| compound | space group | system | functional | theoretical E_g [eV] | experiment |
|---|---|---|---|---|---|
| RhCoPt2 | C2/m | (010) surface, 6.7 Å film | DFT-PBEsol | 0.00 | - |
| SnPbS2 | - | slab model of the (110) surface, about 12 Å thick ({100} on the underlying cubic axes) | DFT (LDA) | 0.92 | - |
| alpha-Ta | - | (110) slab, 9.3 Å film | BLYP | 0.00 | bulk Ta (Im-3m): band gap = 0 eV (a metal, no gap) |
| elpasolite (K2NaAlF6) | - | (110) slab, 8.6 Å film | HSE06@PBE | 7.42 | - |
| HfSn2N4 | P21/m, no. 11 | - | HSEsol | 2.00 | - |
| Au | Fm-3m, no. 225 | (001) slab, 12.2 Å film | DFT-PBE | 0.00 | bulk Au (Fm-3m): band gap = 0 eV (a metal, no gap) |
| ordered Ga0.4Al0.6P0.4As0.6 | Imm2, no. 44 | (100) slab, 4.0 Å film | HSE06@PBE | 2.61 | - |
| Ba2PbTi3O9 | P3m1, no. 156 | - | revPBE | 2.69 | - |